BaCa3Se4 in P63/mmc by HSE06 → lattice constant a 4.294 Å, lattice constant c 28.52 Å, density 4.182 g/cm³, mean distance to the nearest neighbour 3.026 Å
ordered Sc<sub>0.25</sub>Al<sub>0.75</sub>N in Pm by PET-MAD-S 1.6 (machine-learned potential) → formation energy -1.7 eV/atom
ordered In<sub>0.25</sub>Al<sub>0.75</sub> in Cmmm by r2SCAN → volume 19 Å³/atom
CaLaRu2Sn2 in P4mm, +4.5% biaxial strain in the (001) plane by HSE06 → lowest optical phonon at the zone centre (negative if imaginary) 72.70 cm⁻¹
Ga<sub>2</sub>GeSe in I-42d, under an applied pressure of 6 GPa by HSE06 → calculated band gap 1.7 eV
BaSrBi2O2Se3 in Cm by AM05 → calculated smallest direct gap 1.328 eV
KVBr4Cl2 in I-4m2 by vdW-DF3-opt1 (remark: doubtful: the cell and its end members may not have kept one structure) → energy of mixing from KVCl6 and KVBr6 in the F-43m structure -11.39 meV/atom
Nb3Ru4Ir in I4/mmm by HSE06 → formation energy -0.3 eV/atom
SrHfO<sub>3</sub> in Cmcm, under biaxial strain of +1.5% in the (001) plane by optB88-vdW → volume 14 Å³/atom
HfSiO<sub>4</sub> in I4<sub>1</sub>/amd by SevenNet-l3i5 (machine-learned potential) (remark: without LO-TO splitting) → highest zone-center phonon 966 cm-1 [measured: highest zone-centre phonon = 1018 cm⁻¹ (Raman spectroscopy)]
Sr2Sc2O5 in C2/m by HSE06 → calculated smallest direct gap 5.122 eV
ZnTiN2 in I-42d by PBEsol → formation energy -1.0 eV/atom